{"formula": "Ba3B2Ti3O12", "sg": "P-62m, #189", "xc": "r2SCAN", "cell parameter a [angstrom]": 8.799, "lattice constant c [angstrom]": 3.814, "density [g cm⁻³]": 4.995, "⟨d_NN⟩ [angstrom]": 1.807, "experiment": "a = 8.738, c = 3.942 Å (diffraction)"}
{"formula": "CsBi2F7", "sg": "Cmmm, #65", "case": "-0.75% uniaxial strain along [001]", "xc": "HSE06", "longest F bond length in the first coordination shell [angstrom]": 2.350, "average transverse strain [%]": 0.131}
{"formula": "BaAgCl6", "sg": "R-3m", "xc": "r2SCAN", "V/N [Å^3/atom]": 26}
{"formula": "Ta2O5", "sg": "Cmmm, #65", "case": "+2.4% biaxial strain in the (100) plane", "xc": "r2SCAN", "strain energy per atom [meV per atom]": 24.06, "half-trace of the in-plane stress tensor (compression negative) [GPa]": 11.18}
{"formula": "Ti3InN", "sg": "Pm-3m", "case": "-1% biaxial strain in the (001) plane", "xc": "PBEsol", "V/N [Å^3/atom]": 14}
{"formula": "MgTl2S4", "sg": "R-3m, #166", "xc": "rVV10", "lowest zone-centre optic mode frequency (negative when imaginary) [cm^-1]": 21.69}
{"formula": "MoN", "sg": "P63/mmc", "xc": "HSE12s", "DOS within ~0.2 eV of E_F [states/eV per atom]": 0.271}
{"formula": "InGa3P4", "sg": "R3m, #160", "case": "on the lattice of InGa3As4", "xc": "PBEsol+D3(BJ)", "calculated bandgap [eV]": 0.3}
{"formula": "MnP-type PdSi", "case": "-2.4% biaxial strain in the (100) plane", "xc": "r2SCAN", "longest Si bond length in the first coordination shell [angstrom]": 2.765, "out-of-plane strain normal to (100) [%]": 2.768}
{"formula": "AlSn3Cu2", "sg": "Fmm2", "case": "-3.6% uniaxial strain along [010]", "xc": "PBEsol", "DOS within ~0.2 eV of E_F [states/eV per atom]": 0.361, "strain energy per atom [meV per atom]": 7.492, "uniaxial stress (tension positive) [GPa]": -3.464}
{"formula": "RbNa2NbO4", "sg": "I-42m, #121", "xc": "r2SCAN", "elastic tensor component C33 [GPa]": 47.60, "elastic tensor component C44 [GPa]": 16.86, "Hill-averaged Poisson ratio": 0.301, "polycrystalline longitudinal sound velocity [km/s]": 4.392, "speed of sound (shear waves, polycrystal) [km/s]": 2.342, "Debye characteristic temperature from elastic data [K]": 304.4}
{"formula": "Y4AgGa", "sg": "P4/mmm", "xc": "PBEsol", "bulk elastic modulus [GPa]": 56}
{"formula": "Pb3Sn2S5", "sg": "Immm, #71", "xc": "HSE12s+SOC", "remark": "doubtful: the gap is so narrow that the bands may be crossed or inverted", "calculated lowest direct bandgap [eV]": 0.015}
{"formula": "Ge2N2O", "sg": "Imm2", "case": "+1.6% biaxial strain in the (001) plane", "xc": "r2SCAN", "longest Ge bond length in the first coordination shell [angstrom]": 1.848, "out-of-plane strain normal to (001) [%]": -1.359}
{"formula": "Ba2N2Br", "sg": "C2/c, #15", "case": "-2.4% uniaxial strain along [100], other dimensions held", "xc": "PET-MAD-S 1.6 (machine-learned potential)", "strain energy per atom [meV per atom]": 2.703, "uniaxial stress (tension positive) [GPa]": -1.463}
{"formula": "Ge3Si3C2", "sg": "Pmm2, #25", "xc": "PET-OMat-S (machine-learned potential)", "lowest zone-centre optic mode frequency (negative when imaginary) [cm^-1]": 88.94}
{"formula": "PrAuSi", "sg": "P63mc, #186", "xc": "PET-OMat-S (machine-learned potential)", "remark": "doubtful", "elastic tensor component C44 [GPa]": 43.93, "Hill-averaged Poisson ratio": 0.295, "polycrystalline longitudinal sound velocity [km/s]": 4.017, "speed of sound (shear waves, polycrystal) [km/s]": 2.167, "Debye characteristic temperature from elastic data [K]": 253.9}
{"formula": "Au3SbSe4", "sg": "I-42m, #121", "xc": "PBEsol", "V/N [Å^3/atom]": 26}
{"formula": "Y2PdSi", "sg": "Amm2, #38", "xc": "HISS", "DOS within ~0.2 eV of E_F [states/eV per atom]": 0.347, "mean Fermi velocity ⟨v_F⟩ [10⁵ m/s]": 4.208}
{"formula": "SrMg5As4", "sg": "P-3m1, #164", "case": "on the lattice of SrMg5P4", "xc": "r2SCAN+rVV10", "calculated lowest direct bandgap [eV]": 2.178}
{"formula": "Ba2FeAg", "sg": "R3m, #160", "xc": "PBEsol", "magnetic moment [μB/atom]": 0.0}
{"formula": "FeB2O4", "sg": "C2/c", "xc": "MS-B86bl", "remark": "not the ground state", "max. atomic spin moment m_s [Bohr magnetons]": 3.665}
{"formula": "TiCo3B", "sg": "Pm-3m, #221", "case": "on the lattice of ZrCo3B", "xc": "PBEsol", "magnetic moment [μB/atom]": 0.0}
{"formula": "Sr3CaBr8", "sg": "I4/mmm", "case": "+3% uniaxial strain along [001]", "xc": "PET-MAD-S 1.6 (machine-learned potential)", "strain energy per atom [meV per atom]": 5.634, "uniaxial stress (tension positive) [GPa]": 1.823}